DFT results

orthorhombic As2B3P (#44), +2.4% biaxial strain in the (100) plane, other dimensions held by GW (G₀W₀@PBE) -> calculated electronic band gap 1.69 eV
rutile HfO2 by CHGNet 0.3.0 (machine-learned potential) -> atomic volume 12.7 Å3/atom; vs lab value: HfO2 (P21/c): volume = 11.53 Å³/atom (diffraction)
Pb2SnTiO6 (Fm-3m) by DFT-PBE -> calculated density 8.512 g/cm^3, mean nearest-neighbor separation 2.161 Å, unit-cell edge length a 8.084 Å, mean distance d_avg of the 6 nearest atoms from the Sn site 2.067 Å
cubic Pb3S4Sn (#221) by DFT (LDA) -> atomic volume 24.1 Å3/atom
Bi2S3, sheet, on the lattice of Bi2Se3 by DFT-r2SCAN -> EA 5.70 eV
B1 PbTe by GW (G₀W₀@PBE) -> calculated electronic band gap 0.96 eV; vs lab value: band gap = 0.31 eV (cubic, 298 K)
rhombohedral Al2HfN5Zr2 (#166) by DFT-PBEsol -> atomic volume 10.4 Å3/atom
body-centered cubic Ta by DFT-r2SCAN -> calculated density 16.55 g/cm^3, mean nearest-neighbor separation 2.868 Å, unit-cell edge length a 3.311 Å, mean distance d_avg of the 8 nearest atoms from the Ta site 2.868 Å; vs lab value: density = 16.66 g/cm³ (bcc, 298 K), a = 3.3 Å (cubic)
In2GaAlSb4 (P-4m2), +2% uniaxial strain along [001] by DFT-r2SCAN -> unit-cell edge length a 4.464 Å, c-axis lattice parameter 12.98 Å, calculated density 5.224 g/cm^3, mean nearest-neighbor separation 2.728 Å, minimum first-shell coordination distance d_min of Ga 2.694 Å, maximum distance from Ga to its first-shell neighbors 2.694 Å
C, sheet, -0.5% uniaxial strain in its plane, at right angles to a shortest lattice vector by PW91 (remark: doubtful: the k-mesh, or the interpolation on it, may be too coarse) -> strain energy Es 0.260 meV/atom, uniaxial membrane stress (negative in compression) -1.246 N/m
zinc-blende AsGa, +2% uniaxial strain along [111] by DFT-PBE -> lowest q = 0 optical phonon frequency ν_opt (minus sign if imaginary) 246.8 cm^-1
tetragonal CoNiO6Sr2 (#123) by SevenNet-0 (machine-learned potential) -> single-crystal elastic constant C44 47.03 GPa
wurtzite GaN, +0.75% biaxial strain in the (0001) plane by GFN1-xTB (tight binding) -> strain energy Es 0.971 meV/atom, mean in-plane stress (negative in compression) 1.580 GPa
In (Im-3m) by DFT-PBEsol -> atomic volume 25.7 Å3/atom; vs lab value: In (I4/mmm): volume = 26.14 Å³/atom (diffraction)
tetragonal AgTi2 (#139) by PET-OMat-S (machine-learned potential) -> atomic volume 17.3 Å3/atom
monoclinic AgAuIn4Sn4 (#5) by DFT-PBEsol -> electronic density of states near the Fermi level (within about 0.2 eV) 0.435 states/eV per atom
TaSe2, sheet by DFT-PBE -> work function φ 5.39 eV
trigonal CdSSeZn (#156), +1% biaxial strain in the (0001) plane by DFT-PBE -> strain energy Es 1.233 meV/atom, mean in-plane stress (negative in compression) 0.966 GPa
tetragonal FeNi6Pt (#123), -1.5% uniaxial strain along [001] by SevenNet-0 (machine-learned potential) -> atomic volume 11.5 Å3/atom
cubic La3Mg (#221) by DFT-PBEsol -> calculated density 5.774 g/cm^3, mean nearest-neighbor separation 3.553 Å, unit-cell edge length a 5.024 Å, mean distance d_avg of the 12 nearest atoms from the Mg site 3.553 Å
monoclinic As4Ga5Sb (#8) by r²SCAN+D3(BJ) -> electron band mass 0.04 m₀
tetragonal Fe (#139) by DFT-PBE -> unit-cell edge length a 2.421 Å, c-axis lattice parameter 3.683 Å, calculated density 8.594 g/cm^3, mean nearest-neighbor separation 2.421 Å; vs lab value: Fe (α, bcc, Im-3m): density = 7.87 g/cm³ (298 K)
hexagonal Pb2Tl (#191) by DFT (LDA) -> electronic density of states near the Fermi level (within about 0.2 eV) 0.545 states/eV per atom
GeSi2C2 (R3m) by r²SCAN+rVV10 -> electronic density of states near the Fermi level (within about 0.2 eV) 0.173 states/eV per atom
monoclinic CrCsCuF6 (#15) by PBE+U -> formation energy from the elements -2.70 eV atom⁻¹
SnSi5 (P21/m), +1% biaxial strain in the (001) plane by GFN1-xTB (tight binding) -> strain energy Es 2.149 meV/atom, mean in-plane stress (negative in compression) 1.462 GPa
GaSe, two-dimensional crystal by HSE06@PBE -> EA 3.45 eV
Sn4Ge3Si3 (R3m), +1.8% shear strain between [11-20] and [0001] by DFT-PBEsol -> electronic density of states near the Fermi level (within about 0.2 eV) 0.123 states/eV per atom, strain energy Es 0.713 meV/atom, shearing stress 0.482 GPa
orthorhombic B2CoFe (#26), -3.6% biaxial strain in the (001) plane, other dimensions held by SCAN -> electronic density of states near the Fermi level (within about 0.2 eV) 0.311 states/eV per atom, DOS spin polarization near EF -52.11 %, largest atomic spin magnetic moment 1.349 μ_B
orthorhombic Nb2Pd3S8 (#55), -1.5% biaxial strain in the (001) plane by PET-OMat-S (machine-learned potential) -> atomic volume 21.0 Å3/atom
cubic F6LiNa2Tl (#225) by DFT-r2SCAN -> calculated electronic band gap 4.14 eV
hexagonal B2Ta, +1.5% biaxial strain in the (0001) plane, other dimensions held by PET-OMat-S (machine-learned potential) -> strain energy Es 8.966 meV/atom, mean in-plane stress (negative in compression) 9.839 GPa